Simulation summary

## VSnS4 [P3m1], biaxially strained by -2.25% in the (0001) plane, cell otherwise fixed
DFT-LDA results
largest spin moment on one atom: 1.052 μB

## Zr6Co16Ga6Al [Fm-3m]
DFT (PBE) results
largest spin moment on one atom: 0.460 μB

## CoBrCl, 2D form
PBE+U results
largest spin moment on one atom: 2.710 μB

## MnBi2P2I2 [R-3m], (0001) in-plane biaxial strain of -0.5%
DFT-LDA results
largest spin moment on one atom: 3.967 μB
energy relative to the unstrained cell: 0.369 meV/atom
mean in-plane stress, positive in tension: -0.443 GPa

## Eu2Si5N8 [Pmn21]
PBE+U results
largest spin moment on one atom: 6.740 μB
observed: ordered moment = 7 μB (for Eu, 4.5 K, saturation magnetisation at 5 T)

## MnSe [I-4m2]
revPBE results
largest spin moment on one atom: 4.091 μB

## Mo6Fe11B5 [C2/m]
DFT (PBE) results
largest spin moment on one atom: 2.210 μB

## In2MnSnTe4 [I-42m]
LAK results
largest spin moment on one atom: 4.287 μB

## NaFeO2 [C2/m], (001) in-plane biaxial strain of -0.75%
DFT (PBE) results
largest spin moment on one atom: 3.774 μB
energy relative to the unstrained cell: 1.194 meV/atom
mean in-plane stress, positive in tension: -2.067 GPa
observed: unstrained NaFeO2 (β, Pna21): ordered moment = 4.2 μB (for Fe, 290 K)

## ordered Na0.5Li1.5MnF6 [P-3]
PBE+U results
largest spin moment on one atom: 2.970 μB

## rutile FeF2 [P42/mnm]
DFT (PBEsol) results
largest spin moment on one atom: 3.487 μB
observed: ordered moment = 4.05 μB (for Fe, at a low temperature)

## FeNbO4 [F222]
HSE06 hybrid DFT results
largest spin moment on one atom: 4.150 μB